{"compound": "lacunar spinel GaV4Se8", "space_group": "No. 216", "expt.": "volume = 20.02 Å³/atom (diffraction)", "method": "DFT-PBEsol", "volume [Å³/atom]": 19.5}
{"compound": "NaFeO2", "space_group": "Pna21", "expt.": "formation enthalpy = -698.3 kJ/mol (orthorhombic, 298 K)", "method": "DFT-r2SCAN", "energy of formation [eV/atom]": -1.80}
{"compound": "BeAl2O4", "space_group": "Pnma", "system": "on the r2SCAN structure", "expt.": "formation enthalpy = -2301 kJ/mol, or -3.407 eV/atom (298 K, Kubaschewski's thermochemical tables)", "method": "RPA", "energy of formation [eV/atom]": -3.33}
{"compound": "hafnium tin carbide MAX phase", "method": "rev-vdW-DF2", "energy of formation [eV/atom]": -0.81}
{"compound": "Heusler Pd2HfIn", "method": "PBE+D3", "energy of formation [eV/atom]": -0.70}
{"compound": "Cs2PdSe8 (cesium palladium selenide)", "space_group": "No. 142", "method": "vdW-DF2", "lattice constant a [Å]": 15.619, "lattice constant c [Å]": 13.484}
{"compound": "orthorhombic PtSi", "space_group": "Pnma", "expt.": "a = 5.61, b = 3.6, c = 5.95 Å (powder, X-ray diffraction, on the paper's own axes)", "method": "BLYP", "lattice constant a [Å]": 5.874, "lattice constant b [Å]": 3.696, "lattice constant c [Å]": 6.073}
{"compound": "Ca4GdO(BO3)3 (gadolinium calcium oxyborate)", "space_group": "No. 8", "method": "DFT-PBEsol", "isotropic shear modulus [GPa]": 42.0, "isotropic Young's modulus [GPa]": 111, "isotropic Poisson's ratio": 0.323, "elastic constant C11 [GPa]": 168, "elastic constant C12 [GPa]": 67.8, "elastic constant C13 [GPa]": 82.6}